[r2SCAN] ST12 Ge: theoretical E_g = 0.8 eV
[HSE06] Al2YbLaO6 [P-3m1, trigonal], constrained to the YYbAl2O6 lattice (remark: 4f levels left out): theoretical E_g = 5.6 eV
[LDA] ReWSe3Te, atomically thin sheet: theoretical E_g = 0.0 eV
[HSE06] cubic double perovskite AgBa2O6I, at a pressure of 3 GPa: theoretical E_g = 1.0 eV
[LDA] GaScMgO4 [R3m, rhombohedral], -0.8% equibiaxial strain in (0001): theoretical E_g = 3.2 eV
[r2SCAN] MoGeSi [Fdd2, orthorhombic]: theoretical E_g = 0.0 eV
[HSE06] Sc6GaN7 [C2/m]: theoretical E_g = 1.3 eV
[PBEsol] Ti2CaBaO6 [P4/mmm, tetragonal], constrained to the SrCaTi2O6 lattice: theoretical E_g = 1.9 eV
[AM05] naquite (FeSi), at a pressure of 8 GPa (remark: doubtful: the gap is so narrow that the bands may be crossed or inverted): theoretical E_g = 0.1 eV; vs expt.: FeSi (B20, P213) at ambient pressure: band gap 0.05 eV (at low temperature, approximate)
[HSE06@PBE] monoclinic GaInO3 [C2/m, monoclinic], +1.5% equibiaxial strain in (010): theoretical E_g = 3.2 eV; vs expt.: unstrained GaInO3 (β-Ga2O3 type, C2/m): band gap 3.3 eV (approximate)
[HSE06@PBE] KI [Pm-3m], +2.4% biaxial strain in the (110) plane, other dimensions held: theoretical E_g = 4.2 eV; vs expt.: unstrained KI (Fm-3m): band gap 6.1 eV
[HSE06@PBE] ordered Sn0.25Si0.75C [Amm2, orthorhombic]: theoretical E_g = 1.7 eV
[PBEsol] Ni3MgO4 [R-3m, rhombohedral], at a pressure of 6 GPa (remark: doubtful): theoretical E_g = 0.7 eV
[HSE06@PBE] AgCs2SbCl6 double perovskite: theoretical E_g = 2.2 eV
[LDA] thiospinel Ti2CuS4 [Fd-3m, cubic], +2% equibiaxial strain in (001): theoretical E_g = 0.0 eV; vs expt.: unstrained Ti2CuS4 (spinel, Fd-3m): band gap 0 eV (metallic, no gap)
[LDA] Pd2CaP2 [I4/mmm, tetragonal], constrained to the CaPd2As2 lattice: theoretical E_g = 0.0 eV; vs expt.: unstrained Pd2CaP2 (ThCr2Si2 type, I4/mmm): band gap 0 eV (a metal, no gap)
[HSE06@PBE] NaO [Immm], -2.4% biaxial strain in the (010) plane: theoretical E_g = 3.8 eV
[GFN1-xTB (tight binding)] ordered Hf0.25Ti0.75O2 [C2/m, monoclinic], -2% equibiaxial strain in (100): theoretical E_g = 1.4 eV
[HSEsol] aktashite (Hg3Cu6As4S12), -3% uniaxial deformation along [0001], cell otherwise fixed: theoretical E_g = 1.4 eV
[GW (G0W0 from PBE)] Al2O3 [R-3, rhombohedral]: theoretical E_g = 8.6 eV; vs expt.: Al2O3 (phase not stated): band gap 8.8 eV (direct)
[PBEsol] NiPtCoMn [Imma, orthorhombic], -2% equibiaxial strain in (001): theoretical E_g = 0.0 eV
[AM05] In3Ga2AlAs6 [C2]: theoretical E_g = 0.2 eV
[HSE06@PBE] Al2S3 [R-3c, rhombohedral], -3% equibiaxial strain in (0001): theoretical E_g = 3.1 eV; vs expt.: unstrained Al2S3 (α, P61): band gap 4.1 eV (300 K)
[rSCAN] Mo2TiNb [Fm-3m, cubic]: theoretical E_g = 0.0 eV